First-principles data

r²SCAN predicts that Mn4HgGaO7 (P63/mmc) has a maximum local spin moment of 4.490 μB. PBE+U gives Ba2YMn3O7 (Pmmm) a maximum local spin moment of 4.350 μB. r²SCAN predicts that Na6Co2O5 (P4_2/mnm) has a maximum local spin moment of 2.430 μB. r²SCAN gives LuAg2FeO4 (C2/m) a maximum local spin moment of 4.113 μB. PBE+U predicts that CsMnF5 (Pmc2_1) has a maximum local spin moment of 2.960 μB. GGA-PBE gives Hf2Cr3Ir (P6_3/mmc) a maximum local spin moment of 0.000 μB. HSE predicts that CaLaRu2O6 (Fm-3m) has a maximum local spin moment of 0.889 μB. revTPSS predicts that AgCrS2 (R3m) (-4.5% biaxial strain in the (0001) plane) has a maximum local spin moment of 2.810 μB. Experiment gives unstrained AgCrS2 (R3m) an ordered moment of 2.66 μB (for Cr, 1.5 K, neutron powder diffraction). r²SCAN gives Li6VCr2F18 (P-3m1) a maximum local spin moment of 2.070 μB. r²SCAN predicts that Mg4Fe2O7 (Cmce) has a maximum local spin moment of 3.950 μB. GGA-PBEsol gives a nanosheet of MnBr2 (isotropic in-plane strain of +1%) a maximum local spin moment of 4.307 μB, a strain energy of 0.979 meV atom⁻¹ and a mean in-plane stress (σxx + σyy)/2 (negative in compression) of 0.423 N/m. r²SCAN predicts that Sr2MnTeO6 (I4/m) (remark: not the ground state) has a maximum local spin moment of 4.053 μB. PBEsol+U predicts that CsCrP2Se7 (C2) (under uniaxial strain of +1% in the [100] direction) has a maximum local spin moment of 3.180 μB. r²SCAN predicts that Rb3PdVO4 (Cmcm) has a maximum local spin moment of 1.650 μB. r²SCAN gives NaSrVO4 (Pnma) a maximum local spin moment of 0.000 μB. LDA gives eskolaite (Cr2O3) a maximum local spin moment of 2.696 μB. In experiments on it, the ordered moment is 2.8 μB (for Cr, 4.2 K). GGA-PBE predicts that MnWSb2 (P-3m1) (at 3 GPa) has a maximum local spin moment of 2.879 μB. revTPSS gives Nd2AlGaO6 (R-3) ((0001) in-plane biaxial strain of +3%) a maximum local spin moment of 2.787 μB. PBE0 predicts that CdNiCl4 (C2/m) (under uniaxial strain of -2.4% in the [010] direction) has a maximum local spin moment of 1.702 μB. vdW-DF-cx gives CrSBr (Pmmn) (at 6 gigapascals) a maximum local spin moment of 2.810 μB. In experiments on CrSBr (Pmmn), the ordered moment is 3.09 μB (for Cr, at 1.8 K, by neutron diffraction, on a powder). r²SCAN gives CsFeTiF6 (Imma) a maximum local spin moment of 3.710 μB. optB88-vdW predicts that Ti4Cu5Ni (P4/mmm) (remark: doubtful) has a maximum local spin moment of 0.561 μB. PBE+D3(BJ) gives MnBi2Se2Te2 (R3m) (+2% biaxial strain in the (0001) plane) a maximum local spin moment of 4.231 μB, a strain energy of 5.095 meV atom⁻¹ and a mean biaxial stress (tension positive) of 1.465 GPa. PBE+SOC predicts that YRu3SnSi (P-6m2) ((0001) in-plane biaxial strain of +3.6%) has a maximum local spin moment of 0.000 μB. GGA-PBEsol gives CdMnS2 (Cm) a maximum local spin moment of 4.089 μB. GGA-PBE gives NaMnH3 (Pm-3m) (+1.5% biaxial strain in the (111) plane, other dimensions held) (remark: not the ground state) a maximum local spin moment of 3.719 μB. GGA-PBE predicts that Nb6FeCo6Zn16 (Fm-3m) has a maximum local spin moment of 2.250 μB. TASK gives NiPSe3 (R3) (-1.5% biaxial strain in the (0001) plane) a maximum local spin moment of 1.373 μB. PBE+U gives PbVP2O8 (C2/c) a maximum local spin moment of 1.030 μB. PBE+U gives VMn3P4O16 (Pm) a maximum local spin moment of 4.560 μB. GGA-PBE gives Mn2Ni3Sb (P-3m1) a maximum local spin moment of 3.630 μB. PBE+U predicts that Cs4K2Fe2O5 (P42/mnm) has a maximum local spin moment of 3.670 μB.